First-principles data

| Compound | Symmetry | Case | Functional | Remark | Result | lab value |
|---|---|---|---|---|---|---|
| orthorhombic V-Mn-Ir-Ni compound VMnIrNi | Pmmm | - | r²SCAN | doubtful | V/N 12.8 Å³ per atom | - |
| wurtzite ZnO | P63mc | -2.4% biaxial strain in the (10-10) plane | PBEsol | - | V/N 11.6 Å³ per atom | unstrained ZnO (P63mc): volume 11.90 Å³/atom (298 K, diffraction) |
| tetragonal V-W-Pd compound V$_{5}$W$_{3}$Pd$_{4}$ | I4mm | ordered I4mm structure with 50% unlike-atom pairs | r²SCAN | - | average DOS within approximately ±0.4 eV of the Fermi level 0.761 states/eV per atom | - |
| tetragonal La-Ir-Ga compound LaIrGa$_{5}$ | P4/mmm | keeping the LaCoGa$_{5}$ lattice | optB88-vdW | - | calculated energy gap 0.00 eV | - |
| tetragonal cesium lithium mercury telluride (CsLiHgTe$_{2}$) | I$\bar{4}$m2 | - | HSE06 | - | formation energy -0.91 eV/atom | - |
| Y5CN4 | I4/m | on the lattice of Sc5CN4 | WC | - | average DOS within approximately ±0.2 eV of the Fermi level 0.302 states/eV per atom | - |
| LaH2Cl | R-3m | - | PET-OMAD-S+D3(BJ) (machine-learned potential) | - | V/N 16.2 Å³ per atom | - |
| orthorhombic thallium palladium selenide (Tl$_{2}$Pd$_{3}$Se$_{4}$) | Fmmm | - | PBEsol | doubtful | cell parameter along the c axis 11.97 angstrom | - |
| triclinic C$_{8}$H$_{7}$BrSe$_{2}$ | P$\bar{1}$ | - | HSE06+D3 | - | conduction-band effective mass 2.32 m_0 | - |
| monoclinic Bi$_{2}$TaAsO$_{8}$ | P2/c | - | HSE06 | - | calculated energy gap 4.60 eV | - |
| Sc4N2Te3 | Pnma | - | r2SCAN+rVV10 | - | V/N 22.4 Å³ per atom | - |
| trigonal Ce$_{2}$GeCl$_{2}$ | P$\bar{3}$m1 | at a pressure of 8 GPa | HSE06+D3(BJ) | - | maximum site-projected spin moment 0.975 μ_B | - |
| Sc2TiVO6 | R3 | - | MACE-MPA-0 (machine-learned potential) | not the ground state | lowest zone-centre optic mode frequency (negative when imaginary) 179.5 cm^-1 | - |
| trigonal InAl$_{5}$As$_{3}$P$_{3}$ | P3m1 | -2.25% uniaxial deformation along [11$\bar{2}$0], cell otherwise fixed | HSE06 | doubtful | conduction-band effective mass 0.32 m_0 | - |
| RhPd7 | Fm-3m | - | MACE-MPA-0 (machine-learned potential) | - | V/N 15.3 Å³ per atom | - |
| monoclinic MnSbS$_{2}$Br | C2/m | (001)-plane biaxial strain: -3% | r2SCAN+rVV10 | - | magnetic moment per atom 1.00 μ_B/atom | - |
| tetragonal Cd-Dy compound Cd$_{3}$Dy | I4/mmm | - | SevenNet-l3i5 (machine-learned potential) | doubtful | K$_{0}$ 56 GPa | - |
| monoclinic Fe-Co-Ni compound Fe$_{3}$CoNi$_{4}$ | C2/m | - | EAM (force field) | without LO-TO splitting | highest-frequency Γ mode without LO–TO splitting 306 cm^-1 | - |
| orthorhombic Mo-Ru compound MoRu$_{5}$ | Cmmm | at a pressure of 6 GPa | revTPSS | - | V/N 13.5 Å³ per atom | - |
| orthorhombic Co-Ni-Ag-Cu compound CoNiAgCu | Pmm2 | +1% uniaxial deformation along [001], cell otherwise fixed | PBEsol | - | magnetic moment per atom 0.50 μ_B/atom | - |
| tetragonal Hf-Pt compound HfPt$_{2}$ | I4/mmm | - | PBEsol | - | formation energy -1.04 eV/atom | - |
| cubic barium tungsten selenide (BaWSe$_{3}$) | Pm$\bar{3}$m | - | PBEsol | - | lowest zone-centre optic mode frequency (negative when imaginary) -33.07 cm^-1 | - |
| orthorhombic Ag-In compound Ag$_{13}$In$_{3}$ | Amm2 | ε_[100] = +1%, uniaxial | BEEF-vdW | - | average DOS within approximately ±0.4 eV of the Fermi level 0.311 states/eV per atom; strain energy 0.219 meV/atom; σ (uniaxial, tension positive) 0.242 GPa | - |
| monoclinic Zn$_{3}$Si$_{2}$GeP$_{6}$ | C2 | - | PBEsol | - | conduction-band effective mass 0.20 m_0 | - |